DFT results

Within PET-OMat-S (machine-learned potential), a free-standing 2D crystal of Ge1 Se1 (biaxial in-plane strain ε = -2%) (remark: doubtful: it relaxed to a cell whose proportions differ from the given one's by over 8%) is found to have an elastic strain energy of 5.723 meV per atom and a mean normal membrane stress (tension positive) of -1.143 N/m.
monoclinic As1 N3 Sc4 (space group Cm) was studied in GGA-PBEsol, where its atomic volume equals 16.7 A^3/atom.
rhombohedral In1 La2 O6 Sc1 (space group R3) was studied in rSCAN (remark: doubtful: it includes the strain energy of another functional's geometry), where its formation energy from the elements equals -3.35 eV/atom.
cubic BaTiO3 (space group Pm-3m) was studied in r²SCAN+rVV10, where its atomic volume equals 12.6 A^3/atom. In the lab, it shows a volume of 13.61 Å³/atom (diffraction).
monoclinic ordered PdGe0.25Si0.75 (space group Pm) ((010)-plane biaxial strain: -2%) was studied in r²SCAN, where its longest Pd bond length in the first coordination shell equals 2.958 Å and its ε_⊥ (normal to the (010) plane) equals 2.629 %.
Within GGA-PBEsol, MnFePtNi (space group P4mm) is found to have an electronic DOS in a window of about ±0.2 eV centered on the Fermi energy of 0.796 states/eV per atom, a mean carrier speed at the Fermi energy of 3.398 10⁵ m/s, a near-E_F spin polarization of -32.86 % and a highest spin magnetic moment among all atomic sites of 3.366 μ_B.
Within GGA-PBE, HfZr7N8 (space group I4/mmm) (+1% uniaxial strain along [100]) is found to have an atomic volume of 12.2 A^3/atom.
CuAu-ordered Ga2PAs (space group P-4m2) was studied in GGA-PBEsol (remark: doubtful), where its low-frequency dielectric constant equals 14.2.
hcp Zn (space group P63/mmc) (+1.5% biaxial strain in the (11-20) plane) was studied in vdW-DF, where its atomic volume equals 15.6 A^3/atom. When unstrained Zn (P63/mmc) is measured, the volume is 15.21 Å³/atom (diffraction).
zinc-blende ZnSe ((111)-plane biaxial strain: +3%) was studied in GGA-PBE (remark: doubtful), where its average electronic part of the relative permittivity equals 7.630 and its static refractive index n(0) averaged over directions equals 2.762. Experimentally, unstrained ZnSe (F-43m) has a refractive index of 2.44 (in the infrared). Experimentally, unstrained ZnSe (zincblende, F-43m) has an electronic permittivity of 6.2 (300 K).
rhombohedral LiNbO3 (space group R3c) (initial space group Cc) was studied in GGA-PBE, where its calculated band gap equals 3.54 eV. In experiments on LiNbO3 (R3c), the optical gap is 3.9 eV (single crystal, 298 K, approximate, absorption edge near 320 nm, undoped, unreduced).
Within GGA-PBEsol, monoclinic Ni1 Ru2 Si4 V1 (space group Pm) (remark: doubtful: the average over energy may be far from the value at the Fermi level itself, and can even change the other way) is found to have an electronic DOS in a window of about ±0.2 eV centered on the Fermi energy of 0.648 states/eV per atom.
Within revTPSS, rhombohedral Cd1 Pb4 Se1 Te4 (space group R3m) is found to have an effective mass of electrons of 0.15 m_0.
tetragonal Al1 Sn3 (space group P4/mmm) (lattice fixed to that of In3Al) was studied in GGA-PBE, where its nearest-neighbor distance averaged over all atoms equals 3.130 Å and its average of the 12 shortest interatomic distances from the Sn site equals 3.325 Å.
tetragonal ordered RbCl0.5Br0.5 (space group P4/mmm) ((001)-plane biaxial strain: +3%) was studied in GGA-PBE, where its a equals 4.221 Å, its c-axis length equals 8.153 Å, its ρ equals 3.273 g cm⁻³, its nearest-neighbor distance averaged over all atoms equals 3.597 Å, its shortest bond length from Cl to its first coordination sphere equals 3.579 Å and its longest Cl bond length in the first coordination shell equals 3.579 Å.
orthorhombic C1 Hf3 N2 (space group Cmmm) was studied in r²SCAN+rVV10 (remark: doubtful: it includes the strain energy of another functional's geometry), where its formation energy from the elements equals -1.84 eV/atom.